First-principles data

tetragonal AlGa₂P₃ in I4̄m2, P = 4.5 GPa
functional: DFT-r2SCAN
lattice parameter a: 3.802 Å
c: 16.11 Å
D_calc: 3.700 g cm⁻³
average nearest-neighbor distance ⟨d_NN⟩: 2.326 Å
shortest Al nearest-neighbour distance: 2.328 Å
longest Al–neighbour distance in the first coordination sphere: 2.328 Å

wurtzite CdS, +4.5% isotropic strain within the (0001) plane
functional: DFT-r2SCAN
lattice parameter a: 4.355 Å
c: 6.467 Å
D_calc: 4.517 g cm⁻³
average nearest-neighbor distance ⟨d_NN⟩: 2.576 Å
shortest Cd nearest-neighbour distance: 2.576 Å
longest Cd–neighbour distance in the first coordination sphere: 2.599 Å
experimental value: unstrained CdS (P63mc): a = 4.136, c = 6.714 Å, density = 4.82 g/cm³ (300 K)

phi-AgIn2 in I4/mcm, -1% biaxial strain in the (001) plane
functional: DFT-r2SCAN
remark: doubtful: the k-mesh, or the interpolation on it, may be too coarse
lattice parameter a: 6.784 Å
c: 5.788 Å
shortest Ag nearest-neighbour distance: 2.894 Å
longest Ag–neighbour distance in the first coordination sphere: 2.943 Å
ε_⊥ (normal to the (001) plane): 0.916 %
experimental value: unstrained AgIn2 (CuAl2 type, I4/mcm): a = 6.883, c = 5.615 Å

rock-salt MgSe, uniaxial strain ε = -2.25% along [111]
functional: DFT-r2SCAN
lattice parameter a: 5.441 Å
D_calc: 4.260 g cm⁻³
average nearest-neighbor distance ⟨d_NN⟩: 2.721 Å
shortest Se nearest-neighbour distance: 2.721 Å
longest Se–neighbour distance in the first coordination sphere: 2.721 Å
average transverse strain: 0.497 %
experimental value: unstrained MgSe (rock salt, Fm-3m): density = 4.21 g/cm³; unstrained MgSe (rock-salt, Fm-3m): a = 5.45 Å (298 K)

monoclinic NbBiO₄ in C2/c, -1% isotropic strain within the (001) plane
functional: DFT-HSE06
lattice parameter a: 7.074 Å
b: 11.13 Å
c: 5.064 Å
D_calc: 7.817 g cm⁻³
average nearest-neighbor distance ⟨d_NN⟩: 1.970 Å
shortest Bi nearest-neighbour distance: 2.349 Å
experimental value: unstrained NbBiO4 (phase not stated): density = 7.297 g/cm³ (from XRD lattice parameters)

orthorhombic Ga₄Zn₂InMgBa₂ in C222, -1.5% isotropic strain within the (001) plane
functional: DFT-r2SCAN
lattice parameter a: 6.374 Å
b: 11.13 Å
c: 6.550 Å
D_calc: 5.886 g cm⁻³
average nearest-neighbor distance ⟨d_NN⟩: 2.807 Å
shortest Ba nearest-neighbour distance: 3.425 Å

stannite SnZnAg₂S₄
functional: DFT-PBEsol
lattice parameter a: 5.473 Å
c: 11.88 Å
D_calc: 4.928 g cm⁻³
average nearest-neighbor distance ⟨d_NN⟩: 2.392 Å
experimental value: a = 5.786, c = 10.829 Å (pirquitasite, stannite type); SnZnAg2S4 (pirquitasite, I-4): density = 4.822 g/cm³ (calculated from X-ray cell, X-ray diffraction)

trigonal GeSi₅ in P3m1, -0.75% isotropic strain within the (0001) plane
functional: DFT-r2SCAN
lattice parameter a: 3.842 Å
c: 9.505 Å
D_calc: 2.912 g cm⁻³
average nearest-neighbor distance ⟨d_NN⟩: 2.354 Å
shortest Si nearest-neighbour distance: 2.348 Å
longest Si–neighbour distance in the first coordination sphere: 2.400 Å